Simulation summary

titanium trisulfide (P2$_{1}$/m) by r2SCAN+D3 → V/N 18 Å^3/atom; vs expt.: volume = 18.12 Å³/atom (293 K, diffraction)